Computed values

crystal & symmetry & case & functional & remark & result & expt. \\
\hline
B1 GaN & - & - & PBEsol & - & ε∞ (isotropic average) 7.828; direction-averaged n(0) 2.798; double refraction (ne − no) 0.000 & GaN (P63mc): electronic permittivity 5.35; GaN (wurtzite, P63mc): refractive index 2.3 (300 K) \\
orthorhombic Cs₂BaSi₄ & Ima2 & - & r2SCAN+D4 & - & E_f -0.18 eV/atom & - \\
tetragonal In₂AlSb₃ & I4̄m2 & - & PBE & doubtful: the result may have an error that comes from the set-up or the analysis & Voigt–Reuss–Hill shear modulus 20.69 GPa; VRH Young's modulus 52.82 GPa; single-crystal elastic constant C11 69.79 GPa; single-crystal elastic constant C12 20.40 GPa; Poisson's ratio (Voigt–Reuss–Hill average) 0.276; Vickers hardness (empirical model) 3.124 GPa & - \\
tetragonal CsKMgSe₂ & P4̄m2 & same cell size and shape as CsKMgTe₂ & PBE0@PBE & - & calculated direct gap Eg,dir 2.687 eV & - \\
monoclinic SnPb₂O₆ & C2/m & - & SevenNet-0 (machine-learned potential) & - & Voigt–Reuss–Hill shear modulus 36.11 GPa; VRH Young's modulus 93.88 GPa; Poisson's ratio (Voigt–Reuss–Hill average) 0.300; polycrystalline longitudinal sound velocity 3.849 km/s; aggregate shear-wave velocity VS 2.058 km/s; θD from elastic constants 286.6 K & - \\
trigonal Si₂GeSn & P3m1 & - & PBEsol & without LO-TO splitting & maximum zone-center phonon frequency (no LO-TO splitting) 430 cm^-1 & - \\
TiSSe & - & two-dimensional structure & HSEsol & - & ionization energy 6.75 eV & - \\
orthorhombic TlSbSn₂O₆ & Amm2 & - & PBEsol & - & electron effective mass 0.43 m_e & - \\
Heusler Co₂MnSb & - & - & SevenNet-l3i5 (machine-learned potential) & - & atomic volume 13.7 Å^3/atom & - \\
rhombohedral Al₂Te₃ & R3 & - & LDA & - & electron effective mass 0.29 m_e & - \\
trigonal HgZnS₂ & P3m1 & (101̄0) biaxial strain, ε = +0.5% & Stillinger-Weber (force field) & - & atomic volume 22.4 Å^3/atom & - \\
tetragonal MoWO₅ & I4mm & under 15 GPa pressure & PBE & - & lattice parameter a 5.261 Å; lattice parameter c 7.950 Å; ρ 5.430 g cm⁻³; avg. NN distance rNN 1.835 Å; distance from oxygen to the closest atom in its first coordination shell 1.785 Å; d_max from O to its first coordination shell 1.872 Å & - \\
tetragonal GaAlP₂ & P4̄m2 & -1.5% axial strain in the [100] direction & PBE & - & frequency of the lowest Γ-point optical mode (negative values denote imaginary frequencies) 121.5 cm^-1 & - \\
tetragonal Ga₂AlPAs₂ & I4̄m2 & (001) biaxial strain, ε = +3% & r²SCAN & - & atomic volume 22.8 Å^3/atom & - \\
rhombohedral PbHgF₃ & R3c & - & PBEsol & - & ρ 8.996 g cm⁻³; avg. NN distance rNN 2.416 Å; lattice parameter a 6.656 Å; lattice parameter c 13.42 Å; average distance from the Pb site to its 6 nearest neighbors 2.455 Å & - \\
monoclinic SnO₂ & C2/c & - & MACE-MPA-0 (machine-learned potential) & - & atomic volume 17.0 Å^3/atom & SnO2 (P42/mnm): volume 11.92 Å³/atom (diffraction) \\
orthorhombic Ti₂NbVO₈ & Immm & - & PBEsol & - & lattice parameter a 5.896 Å; unit cell dimension b 6.527 Å; lattice parameter c 6.588 Å; ρ 4.814 g cm⁻³; avg. NN distance rNN 1.957 Å; distance from titanium to the closest atom in its first coordination shell 1.936 Å & - \\
monoclinic Pb₆SiC₅ & Cm & - & r²SCAN & - & atomic volume 21.9 Å^3/atom & - \\
trigonal AuInSe₂ & P3m1 & - & SevenNet-l3i5 (machine-learned potential) & - & single-crystal elastic constant C44 3.41 GPa & - \\
Ag3Cu2NiSn2 & Pmm2 & -0.75% biaxial strain in the (001) plane & MACE-MPA-0 (machine-learned potential) & - & atomic volume 16.7 Å^3/atom & - \\
Cd3HgSTe3 & Pmm2 & - & B3LYP & - & calculated E_gap 1.19 eV & - \\
Nb2VRu3Si3 & Amm2 & - & SevenNet-0 (machine-learned potential) & - & Voigt–Reuss–Hill shear modulus 43.62 GPa; VRH Young's modulus 122.5 GPa & - \\
Li2MgCd & Fm-3m & - & PBEsol & - & atomic volume 17.6 Å^3/atom & - \\
In4Ga3As7 & R3m & - & PBEsol & - & frequency of the lowest Γ-point optical mode (negative values denote imaginary frequencies) 26.37 cm^-1 & - \\